Calculated properties

We ran SevenNet-l3i5 (machine-learned potential) on Fe3 Ge1 Rh4 (space group P4/mmm, #123) (at a pressure of 8 GPa) (remark: doubtful: it relaxed to a cell whose proportions differ from the given one's by over 8%; without LO-TO splitting) and found that its highest zone-center phonon is 332 cm-1. We ran r2SCAN meta-GGA on In2 Rh1 Y1 (space group Cmcm, #63) ((100) plane strained biaxially by +1.6%) (remark: without LO-TO splitting) and found that its highest zone-center phonon is 177 cm-1. We ran SevenNet-0 (machine-learned potential) on Al2 In3 Sb6 Sc1 (space group Pmm2, #25) (remark: without LO-TO splitting) and found that its highest zone-center phonon is 276 cm-1. When Mg2In3GaO8 (space group R-3m) (-2.4% biaxial strain in the (11-20) plane) is calculated with DFT (PBEsol) (remark: without LO-TO splitting), the highest zone-center phonon is 635 cm-1. We ran r2SCAN meta-GGA on CuPt-ordered InAlP2 (space group R3m) (-2% biaxial strain in the (0001) plane) (remark: without LO-TO splitting) and found that its highest zone-center phonon is 431 cm-1. We ran r2SCAN meta-GGA on BeO (beryllium oxide) (space group F-43m, #216) ((001) plane strained biaxially by -3%) (remark: without LO-TO splitting) and found that its highest zone-center phonon is 746 cm-1. Measurements on unstrained BeO (bromellite, P63mc) find a highest zone-centre phonon of 1097 cm⁻¹ (Raman). When Si4C3Ge (space group I-42m) (at 2.5 GPa) is calculated with r2SCAN meta-GGA (remark: without LO-TO splitting), the highest zone-center phonon is 750 cm-1. When Cd1 N6 (space group C2, #5) (at a pressure of 15 GPa) is calculated with DFT (PBEsol) (remark: without LO-TO splitting), the highest zone-center phonon is 2236 cm-1. When Ag2 Cd1 Ce1 (space group Fm-3m, #225) (constrained to the CeAg2In lattice) is calculated with r2SCAN meta-GGA (remark: doubtful; without LO-TO splitting), the highest zone-center phonon is 136 cm-1. We ran MACE-MPA-0 (machine-learned potential) on Ag1 Cl4 H2 Rb1 (space group I222, #23) (remark: without LO-TO splitting) and found that its highest zone-center phonon is 925 cm-1. We ran MACE-MPA-0 (machine-learned potential) on N6 P1 Ta1 Zn4 (space group Cm, #8) (remark: without LO-TO splitting) and found that its highest zone-center phonon is 821 cm-1. We ran HSE06 hybrid DFT on Ba2ZnAl7 (space group P-4m2) (remark: without LO-TO splitting) and found that its highest zone-center phonon is 344 cm-1. When Mg2Ru2P (space group P4/mbm) is calculated with PET-OMat-S (machine-learned potential) (remark: without LO-TO splitting), the highest zone-center phonon is 414 cm-1. We ran r2SCAN meta-GGA on InAlN2 (space group R-3m) (at 12 GPa) (remark: without LO-TO splitting) and found that its highest zone-center phonon is 680 cm-1. When As2 B3 Ga1 Sb2 (space group Cm, #8) (uniaxial [010] strain of +2%, laterally clamped) is calculated with DFT (PBEsol) (remark: without LO-TO splitting), the highest zone-center phonon is 619 cm-1. When Bi1 Ge1 I1 O2 (space group I4mm, #107) is calculated with MACE-MPA-0 (machine-learned potential) (remark: without LO-TO splitting), the highest zone-center phonon is 387 cm-1. We ran r2SCAN meta-GGA on InBi (indium bismuthide) (space group P4/nmm, #129) ((001) plane strained biaxially by +2.4%) (remark: doubtful: it relaxed to a cell whose proportions differ from the given one's by over 8%; without LO-TO splitting) and found that its highest zone-center phonon is 128 cm-1. When tetragonal zirconia (at a pressure of 5 GPa) is calculated with DFT (PBEsol) (remark: without LO-TO splitting), the highest zone-center phonon is 665 cm-1. In the lab, ZrO2 (tetragonal, P42/nmc) at ambient pressure shows a highest zone-centre phonon of 648 cm⁻¹ (powder, Raman spectroscopy). We ran DFT (PBEsol) on F6 Li1 Tc1 (space group Fm-3m, #225) (remark: without LO-TO splitting) and found that its highest zone-center phonon is 680 cm-1. We ran PET-OMAD-S (machine-learned potential) on NaCl-type cesium bromide (remark: without LO-TO splitting) and found that its highest zone-center phonon is 71 cm-1. In experiments on CsBr (Pm-3m), the highest zone-centre phonon is 76.39 cm⁻¹ (measured phonon dispersion). We ran DFT-LDA on wurtzite CdTe (space group P63mc) (remark: without LO-TO splitting) and found that its highest zone-center phonon is 153 cm-1. Measurements on CdTe (F-43m) find a highest zone-centre phonon of 141 cm⁻¹ (Raman scattering). We ran PET-MAD-S 1.6 (machine-learned potential) on Ge5 Nb4 Sn1 (space group R3m, #160) (remark: without LO-TO splitting) and found that its highest zone-center phonon is 259 cm-1. When Be2 N3 Sb1 (space group Cmc21, #36) (at a pressure of 10 GPa) is calculated with DFT (PBEsol) (remark: without LO-TO splitting), the highest zone-center phonon is 807 cm-1. We ran MACE-MPA-0 (machine-learned potential) on Hg1 Mg3 S1 Te3 (space group Amm2, #38) (remark: without LO-TO splitting) and found that its highest zone-center phonon is 300 cm-1. We ran PET-MAD-S 1.6 (machine-learned potential) on Hg3Zn3S4Se2 (space group P3m1) (remark: without LO-TO splitting) and found that its highest zone-center phonon is 319 cm-1. We ran DFT-LDA on Cl1 Po1 (space group C2/m, #12) (remark: doubtful: it relaxed to a cell whose proportions differ from the given one's by over 8%; without LO-TO splitting) and found that its highest zone-center phonon is 191 cm-1. We ran PET-OMat-S (machine-learned potential) on Br1 I5 K2 Mn1 (space group I4mm, #107) (remark: without LO-TO splitting) and found that its highest zone-center phonon is 234 cm-1. We ran PET-OMAD-S (machine-learned potential) on Cd1 Mg1 O3 Zn1 (space group Cm, #8) (remark: without LO-TO splitting) and found that its highest zone-center phonon is 533 cm-1. We ran DFT (PBEsol) on Au5 W1 (space group Cmmm, #65) (constrained to the WIr5 lattice) (remark: without LO-TO splitting) and found that its highest zone-center phonon is 224 cm-1. We ran DFT (PBEsol) on As1 Ga1 S4 (space group I-4, #82) (remark: without LO-TO splitting) and found that its highest zone-center phonon is 400 cm-1. When Ge4 Ni2 Pd1 (space group R-3m, #166) is calculated with DFT (PBEsol) (remark: without LO-TO splitting), the highest zone-center phonon is 268 cm-1. When VN (space group P-62m) (on the lattice of TiN) is calculated with DFT (PBEsol) (remark: without LO-TO splitting), the highest zone-center phonon is 631 cm-1.